First-principles data

HSE gives RbAuS (Cmcm) a computed smallest valence-to-conduction band separation at the same k-point of 3.14 eV.
time-dependent LDA predicts that HfN2 (I4/mcm) has an energy of the dominant peak in the electron energy-loss spectrum from time-dependent DFT of 26.2 eV.
r²SCAN gives ordered Sn0.5Si0.5F3 (P1) a decomposition energy (negative if stable) of 23 meV atom⁻¹.
r²SCAN predicts that BiO8P2Y (I-4m2) has a ρ_calc of 5.39 g/cm³, a decomposition energy (negative if stable) of 22 meV atom⁻¹ and a crystal binding energy relative to isolated atoms of 5.66 eV per atom.
r2SCAN, of the electrons alone gives Bi2CaMg2 (P-3m1) a birefringence of 0.079 and a n of 3.280.
r2SCAN, for the best-conducting or the mean polarisation predicts that AlN5Zr4 (P3m1) has a first plasmon energy E_p (best-conducting or mean polarisation) of 2.89 eV.
GGA-PBEsol gives CoZr2 (I4/mcm) an atomic volume of 17.6 Å^3/atom. In experiments on it, the volume is 18.62 Å³/atom (diffraction).
a learned potential, on a structure that the potential relaxed and DFT didn't gives H3Li4Pd2Tc6 (P-3m1) an equilibrium volume V_0 from ML force field relaxation only (no DFT relaxation) of 11.53 Å^3/atom, a MLFF formation energy E_form of the MLFF-optimised structure without DFT re-optimisation of -0.218 eV per atom and a ML-potential decomposition energy (negative if stable, structure relaxed by the potential and not by DFT) of 48 meV atom⁻¹.
r²SCAN predicts that MgMoO6Sr2 (I4/m) has an atomic volume of 12.3 Å^3/atom. Experimentally, MgMoO6Sr2 (P-1) has a volume of 12.29 Å³/atom (diffraction).
r2SCAN+rVV10 predicts that Tl4SnTeBr4 (R3m) has a computed electronic band gap of 1.12 eV.
r²SCAN predicts that BF2KO (P2_1/c) has a high-frequency relative permittivity of 2.03.
phonons alone in PBEsol, at 300 K gives Cu8KSe2 (Cmmm) an electron mean free path at 300 K of 11.7 nm.
r2SCAN+rVV10 predicts that AcBr3 (Cmcm) has a ΔE_f of -2.37 eV per atom.
r2SCAN with independent particles and HSE06's gap, where absorption reaches 1 per μm predicts that BrNa3S (Pm-3m) (gap: HSE06, wavelength: 589, thickness: 500) has an optical absorption edge taken at α = 1 μm⁻¹ of 3.61 eV.
r²SCAN gives Li2O4Te (C2/m) a computed electronic band gap of 2.69 eV.
a learned potential, harmonic, on a structure that the potential relaxed and DFT didn't gives Au3H7Li2V8 (I-4m2) (element: H) a wavenumber of the lowest-lying q = 0 optical phonon computed with an ML potential (negative for an unstable mode) of 37 cm-1, a maximum phonon frequency at Γ from a machine-learned interatomic potential (no NAC) of 1564 cm-1, a lowest phonon frequency at cell-doubling wavevectors from a machine-learning potential (negative if imaginary) of 8 cm-1, a most negative phonon frequency (MLIP, 0 if no imaginary modes) of 0 cm-1, a maximum phonon frequency (machine-learning potential) of 1575 cm-1 and a ⟨ω_ph⟩ (ML potential) of 610 cm-1.